Simulation summary

ZrSi2 (Cmcm) (+0.5% biaxial strain in the (001) plane) was studied in DFT (r2SCAN), where its D(E) averaged from about 0.2 eV below to about 0.2 eV above EF equals 0.206 states/eV per atom.
Within DFT-PBEsol, LuLa4Sc3Si4 (#12) is found to have a cell volume per atom of 25 Å3/atom.
Experimentally, unstrained Mg2Ge (Fm-3m) has a bulk modulus of 54.6 GPa (single crystal, from measured single-crystal elastic constants). Within DFT (LDA), Mg2Ge (#225) (cell parameters taken from Mg2Sn) is found to have a B0 of 28 GPa.
Within DFT-PBE, HfSi2O6 (#21) is found to have a cell volume per atom of 17 Å3/atom.
Cs2SnCdI6 (P4/m) (+1.5% biaxial strain in the (100) plane, other dimensions held) was studied in HSE06@PBE, where its calculated band gap equals 1.2 eV.
Heusler FeCo2Ge (#225) was studied in DFT-PBE, where its cell volume per atom equals 12 Å3/atom.
Within DFT (LDA), half-Heusler YPtBi (uniaxial strain ε = +0.8% along [001]) is found to have a minimum optical phonon frequency ω_min at the Γ point (imaginary modes negative) of 123.7 cm⁻¹.
Within DFT-PBEsol, ordered Ni2Ge0.25Si0.75 (#44) (at p = 8 GPa) is found to have a D(E) averaged from about 0.4 eV below to about 0.4 eV above EF of 0.489 states/eV per atom.
Experiment gives TiSe2 (P-3m1) a C33 of 39 GPa and a C44 of 14.3 GPa. Within PBE+D3(BJ), 1T-TiSe2 is found to have a stiffness matrix element C13 of 18.10 GPa, a stiffness matrix element C33 of 60.18 GPa, a stiffness matrix element C44 of 22.06 GPa and an isotropic Poisson ratio (VRH) of 0.216.
Within DFT-PBEsol, TaNbCrN3 (Imm2) is found to have a cell volume per atom of 10 Å3/atom.
ordered PbS0.25Se0.25Te0.5 (#6) was studied in PET-OMAD-S (machine-learned potential), where its cell volume per atom equals 32 Å3/atom.
Within DFT (r2SCAN), Ti2Ru3Al3 (P-4m2) (-0.8% biaxial strain in the (100) plane) is found to have a D(E) averaged from about 0.2 eV below to about 0.2 eV above EF of 0.469 states/eV per atom.
When AlN (P63mc) is measured, the band gap is 6.2 eV (wurtzite, 300 K, direct). Within WC, wurtzite AlN (P63mc) is found to have a calculated minimum direct energy gap of 4.015 eV.
Within PW91, a nanosheet of GeSSe (uniaxially strained in-plane by +2.4%, normal to a shortest lattice vector) is found to have a strain-induced change in total energy of 3.557 meV/atom and a uniaxial stress as force per unit width (positive for tension) of 1.367 N/m.
TiGe (#216) was studied in DFT-PBE, where its calculated minimum direct energy gap equals 0.245 eV.
InB3N4 (P-43m) was studied in PET-MAD-S 1.6 (machine-learned potential), where its B0 equals 288 GPa.
Al2Cu (#12) ((001) plane strained biaxially by +1%) was studied in DFT-PBEsol, where its D(E) averaged from about 0.2 eV below to about 0.2 eV above EF equals 0.276 states/eV per atom.
Hf3VS8 (P-3m1) (+2% biaxial strain in the (0001) plane, other dimensions held) was studied in HSE03, where its total magnetic moment per atom equals 0.1 μB/atom.
ordered MoS0.5SeTe0.5 (#156) was studied in PBE+D3(BJ), where its formation energy from the elements equals -0.6 eV per atom.
Within DFT (LDA), Li2SeO3 (#9) is found to have a cell volume per atom of 11 Å3/atom.
Within rev-vdW-DF2, SbMnO3 (#107) is found to have a calculated band gap of 0.0 eV.
TiGeO4 (#30) was studied in HSE03, where its calculated band gap equals 3.9 eV.
zinc-blende Si0.5Sn0.5 was studied in GFN1-xTB (tight binding), where its vt (polycrystal) equals 2.347 km/s and its elastic Debye temperature θD equals 259.8 K.
Li2Be2CS (P4mm) was studied in r²SCAN+D4, where its CBM effective mass equals 0.77 mₑ.